LiIn (Fd3̄m) by r²SCAN => lowest zone-centre optic mode frequency (negative when imaginary) 133.5 cm⁻¹
gold (Au) (Fm3̄m) by revPBE => bulk modulus B_0 128 GPa [experiment: bulk modulus = 167 GPa]
boron nitride (BN), two-dimensional crystal by GGA-PBE => average two-dimensional elastic modulus E_2D 275.3 N/m
NaLiTa2Se6 (Cmmm) by TPSS => calculated bandgap 0.00 eV
Ba₂PbOsO₆ (Fm3̄m), at 3 GPa by GGA-PBE => magnetization M 0.20 μB/atom
Ga₂Pb (P3̄m1), on the lattice of Al2Pb by r²SCAN => density of states within about 0.2 eV of the Fermi energy 0.439 states/eV per atom, avg. Fermi velocity v_F 13.34 10⁵ m/s
Ti2SeTe3, sheet by GGA-PBE => average nearest-neighbor distance 2.681 Å, geometric thickness (center to center of the outermost atoms) 3.682 Å, unit-cell parameter a 3.671 Å, lattice parameter b 6.369 Å, avg. NN distance at the Ti site (6 neighbors) 2.751 Å
arsenic triselenide (As₂Se₃), two-dimensional crystal by PBE0@PBE => calculated bandgap 1.83 eV
InBNAs (R3m) by PET-OMat-S (machine-learned potential) => Hill-averaged shear modulus G_H 50.10 GPa, VRH Young's modulus 130.4 GPa, elastic stiffness coefficient c11 202.7 GPa, elastic stiffness coefficient c12 63.95 GPa, elastic stiffness coefficient c13 50.79 GPa, elastic stiffness coefficient c33 251.6 GPa
ZrNbN₂ (P1̄) by GGA-PBEsol => calculated bandgap 0.00 eV
zinc germanium nitride (ZnGeN₂) (R3m), +0.8% biaxial strain in the (0001) plane by PW91 => volume 12.2 Å^3/atom [experiment: unstrained ZnGeN2 (Pna21): volume = 11.40 Å³/atom (diffraction)]
HfZrCrN3 (P3m1) by SevenNet-l3i5 (machine-learned potential) (remark: not the ground state; without LO-TO splitting) => ω_max(Γ) 520 cm⁻¹